YCu in Cmcm, in the YAu lattice | DFT-r2SCAN | bulk modulus K 42 GPa; vs experiment: unstrained YCu (Pm-3m): bulk modulus = 70.1 GPa (single crystal, from measured single-crystal elastic constants)
WMo<sub>2</sub>Se<sub>4</sub>Te<sub>2</sub> in P3m1, +3.6% axial strain along [11-20] at fixed cross-section | r2SCAN+D3(BJ) | strain energy per atom 13.60 meV atom⁻¹ | σ<sub>uniaxial</sub> (tensile > 0) 5.212 GPa
CuHf2Sb3 in P-4m2 | MACE-MPA-0 (machine-learned potential) | volume per atom 21.5 Å³/atom; vs experiment: volume = 22.03 Å³/atom (diffraction)
Ba<sub>2</sub>PbS<sub>3</sub> in P-3m1 | DFT (LDA) | m<sub>e</sub>* 0.33 mₑ
La<sub>3</sub>FeInS<sub>7</sub> in P6<sub>3</sub> | DFT-PBEsol (remark: not the ground state) | unit-cell parameter a 10.01 Å | unit-cell parameter c 6.247 Å | density 4.973 g cm⁻³ | average nearest-neighbor distance ⟨d<sub>NN</sub>⟩ 2.540 Å; vs experiment: a = 10.128, c = 6.286 Å (173 K, diffraction)
Hf<sub>2</sub>Te in C2/m, biaxially strained by +3% in the (001) plane, cell otherwise fixed | DFT-HSE06 | calculated VBM–CBM gap 0.00 eV
NaLi<sub>2</sub>Y<sub>3</sub>S<sub>6</sub> in C2/m | DFT-r2SCAN (remark: doubtful) | m<sub>e</sub>* 0.51 mₑ
CoPdNi<sub>6</sub> in P-6m2 | DFT-PBEsol | net magnetic moment μ 0.75 μB/atom